Calculated properties

cubic Tl2TeCl6 (Fm-3m, no. 225) / SevenNet-0 (machine-learned potential) / average volume per atom 31.1 Å³/atom; vs experimental value: volume = 28.68 Å³/atom (diffraction)
InCuOTe (Pmm2), at 1 GPa / PET-OMAD-S (machine-learned potential) / average volume per atom 20.0 Å³/atom
tetragonal Zr2Nb2N3 (I4/mmm, no. 139), +3.6% [110] uniaxial strain / PET-OMat-S (machine-learned potential) / average volume per atom 13.1 Å³/atom
Au3In3N2Sb2 (P4mm), at 1 GPa / DFT-PBEsol / average volume per atom 19.8 Å³/atom
cubic trizinc diarsenide (Pn-3m, no. 224), under 4 GPa / DFT-PBEsol / average volume per atom 18.9 Å³/atom; vs experimental value: Zn3As2 (Pn-3m) at ambient pressure: volume = 19.61 Å³/atom (diffraction)
trigonal TaSiC2 (P3m1, no. 156) / DFT-PBE / average volume per atom 12.4 Å³/atom
tetragonal Mo2CeCSi2 (P4/mmm, no. 123), under biaxial strain of +0.5% in the (110) plane / DFT-PBEsol / average volume per atom 15.5 Å³/atom
trigonal ScInF6 (P-3m1, no. 164) / DFT-PBE / average volume per atom 12.9 Å³/atom
tetragonal TaRbCs2O8 (I-42m, no. 121), under biaxial strain of +3% in the (001) plane / DFT (LDA) / average volume per atom 17.4 Å³/atom
monoclinic Al3Ga (C2/m, no. 12), under biaxial strain of -1.5% in the (001) plane / DFT-PBE / average volume per atom 16.9 Å³/atom
defect chalcopyrite mercury selenogallate / WC / average volume per atom 25.5 Å³/atom
monoclinic indium(II) selenide, under 1 GPa / PET-OMat-S+D3(BJ) (machine-learned potential) (remark: doubtful: it relaxed to a cell whose proportions differ from the given one's by over 8%) / average volume per atom 24.2 Å³/atom
trigonal Al2SrSi2 (P-3m1, no. 164), +2% [0001] uniaxial strain / DFT-PBE / average volume per atom 23.2 Å³/atom
ZrTiS4 (P-4m2), at 12 GPa / DFT-r2SCAN / average volume per atom 17.7 Å³/atom
trigonal AlSc5N6 (P31m, no. 157) / DFT-PBE / average volume per atom 13.0 Å³/atom
trigonal Ga3InSe3S (P3m1, no. 156), under biaxial strain of -1.6% in the (0001) plane / DFT (LDA) / average volume per atom 23.5 Å³/atom
trigonal Al2GaAs3 (P3m1, no. 156), under biaxial strain of +0.5% in the (0001) plane / DFT-r2SCAN / average volume per atom 23.0 Å³/atom
monoclinic Ni2GeSi (P2_1/m, no. 11), under biaxial strain of -1% in the (001) plane / SevenNet-0 (machine-learned potential) / average volume per atom 12.8 Å³/atom
TaMo2WAs6 (Cm), -1.5% uniaxial strain along [010] / PET-MAD-S 1.6 (machine-learned potential) / average volume per atom 18.0 Å³/atom
monoclinic ZnCd4SeS4 (Cm, no. 8), +1.2% [010] uniaxial strain / Stillinger-Weber (force field) / average volume per atom 24.4 Å³/atom
rhombohedral Ge3Sn (R3m, no. 160) / DFT-r2SCAN / average volume per atom 25.9 Å³/atom
tetragonal Zr2GeSiO8 (I-4, no. 82), under biaxial strain of +3% in the (110) plane / DFT-PBEsol / average volume per atom 10.5 Å³/atom
orthorhombic lanthanum scandium oxide (Pnma, no. 62), under biaxial strain of -1.2% in the (001) plane / MACE-MPA-0 (machine-learned potential) / average volume per atom 13.3 Å³/atom; vs experimental value: unstrained LaScO3 (Pnma): volume = 13.31 Å³/atom (diffraction)
forsterite (dimagnesium silicate) (Pnma, no. 62), under 1.5 GPa / PET-OMat-S (machine-learned potential) / average volume per atom 10.6 Å³/atom; vs experimental value: Mg2SiO4 (Pnma) at ambient pressure: volume = 10.37 Å³/atom (295 K, diffraction)